tetragonal NbRuSi [P4/nmm] by rMS-RPBEl -> V/N 15.2 Å^3/atom
rhombohedral Br6CaCdInNa [R3] by r²SCANh -> V/N 32.0 Å^3/atom
LaIn2NC2 [P-3m1] by r²SCAN -> V/N 15.2 Å^3/atom
zinc-blende magnesium selenide [F-43m] by rSCAN -> V/N 26.1 Å^3/atom
cubic Ca6Se8Zr [Fm-3m], +2.4% isotropic strain within the (111) plane by PET-OMat-S (machine-learned potential) -> V/N 28.5 Å^3/atom
Ta2WSi6 [C222] by optB88-vdW -> V/N 14.5 Å^3/atom
MgFe2O3 [C2/m], at 4.5 GPa by GGA-PBEsol (remark: not the ground state) -> V/N 9.2 Å^3/atom
tetragonal germanium carbide [P42/mnm] by GFN1-xTB (tight binding) -> V/N 13.1 Å^3/atom
orthorhombic BaNi2Si [Pmmn] by optB88-vdW -> V/N 19.9 Å^3/atom
monoclinic Co3PtRu2Ta2 [C2/m] by LDA -> V/N 13.0 Å^3/atom
tetragonal Ga2P4SiZn [I-42m] by MACE-MPA-0 (machine-learned potential) -> V/N 20.2 Å^3/atom
LaAsO4 [I41/a] by SevenNet-l3i5 (machine-learned potential) -> V/N 13.7 Å^3/atom
monoclinic Ag2SSe3Y2 [Cm], external pressure of 6 GPa by MACE-MPA-0 (machine-learned potential) -> V/N 23.1 Å^3/atom
trigonal Cd2MgS8Zn5 [P3m1] by r²SCAN -> V/N 21.3 Å^3/atom
orthorhombic indium orthotantalate [Cmmm], +4.5% isotropic strain within the (001) plane by revTPSS -> V/N 13.4 Å^3/atom [experiment: unstrained InTaO4 (P2/c): volume = 11.98 Å³/atom (diffraction)]
HgZn3STe3 [R3m] by HISS -> V/N 27.6 Å^3/atom
trigonal As6B2GaIn3 [P3m1] by r²SCAN-L -> V/N 22.7 Å^3/atom
CdHg2Te3 [I-4m2] by r²SCAN+D3(BJ) -> V/N 34.8 Å^3/atom
monoclinic H4S3SeSr2 [Cm], uniaxial strain ε = -2% along [001] by PET-OMat-S+D3(BJ) (machine-learned potential) -> V/N 21.7 Å^3/atom
monoclinic GaInSTe2 [Cm] by r²SCAN+D3(BJ) -> V/N 28.9 Å^3/atom
Cu4AgAl5 [P4/mmm] by HSE06 -> V/N 14.1 Å^3/atom
V3SnN [Pm-3m] by GGA-PBEsol -> V/N 12.6 Å^3/atom
AgGaSe2 [P42/m] by r²SCAN -> V/N 31.2 Å^3/atom [experiment: AgGaSe2 (I-42d): volume = 24.42 Å³/atom (diffraction)]
tetragonal LaOSn [P4/nmm] by LDA -> V/N 22.1 Å^3/atom